Calculated properties

Crystal, Space group, Case, Functional, Remark, Magnetic moment [μB per atom], expt.
Ni6FeMn, P4/mmm, "under biaxial strain of -3% in the (001) plane, other dimensions fixed", DFT (PBEsol), -, 1.16, -
AlCuNi, F-43m, same cell size and shape as RuCuAl, DFT-LDA, -, 0.00, -
VTlNa4O4, Pmmn, -, PBE+U, -, 0.20, -
bcc elemental iron, -, -, DFT-LDA, -, 1.95, saturation moment per atom 2.2 μB (bcc)
ordered GdGe0.5Si0.5, Amm2, (001)-plane biaxial strain: -1.6%, DFT (PBEsol), -, 3.65, -
Sr3FeN3, P63/m, -, DFT (PBE), not the ground state, 0.30, -
nickel, I4/mmm, under 4 GPa pressure, r2SCAN meta-GGA, -, 0.63, "Ni (fcc, Fm-3m) at ambient pressure: saturation moment per atom 0.61 μB (0 K)"
cobalt monoaluminide, R-3m, (0001)-plane biaxial strain: -0.5%, DFT-LDA, -, 0.61, -
IrGdC4, Pbam, -, PBE+U, -, 1.18, -
YNiB4, I4/mmm, -, DFT (PBE), -, 0.00, -
Ni2Co4Ir, Cm, -, DFT-LDA, -, 0.94, -
NiO, R-3m, -2.4% uniaxial strain along [0001], DFT-LDA, -, 0.00, -
La4MnFe3Si4, P-4m2, +4.5% biaxial strain in the (110) plane, DFT (PBEsol), -, 0.13, -
Pd2SnPr2, P4/mbm, same cell size and shape as Pr2SnGe2, DFT (PBEsol), -, 0.94, -
SrFe2B2O6, I4/mcm, -, PBE+U, -, 0.00, -
NbVS4, Cmmm, (001)-plane biaxial strain: +1%, DFT (PBE), -, 0.18, -
AlCo2Ti, P4/mmm, (001)-plane biaxial strain: +2%, DFT (PBEsol), -, 0.00, "unstrained AlCo2Ti (L2_1, Fm-3m): saturation moment per atom 0.175 μB"
T′-praseodymium cuprate, -, under 7.5 GPa pressure, DFT (PBE), -, 0.50, -
Cu4Ni3, I4/mmm, -, SCAN, -, 0.16, -
Ni8CoFe3, P2/m, +0.75% axial strain in the [001] direction, DFT (PBE), -, 1.27, -
Ni5CuO8, R-3m, -, PBE+U, -, 0.05, -
vanadyl molybdate, -, "2D sheet, +2% in-plane uniaxial strain perpendicular to the shortest lattice vector", r2SCAN meta-GGA, doubtful, 0.14, -
vanadium(IV) selenide, P-3m1, same cell size and shape as SnSe2, r²SCAN+rVV10, -, 0.39, -
VAu4, I4/m, -, DFT (PBEsol), not the ground state, 0.40, saturation moment per atom 0.2013 μB (pulsed-field magnetization)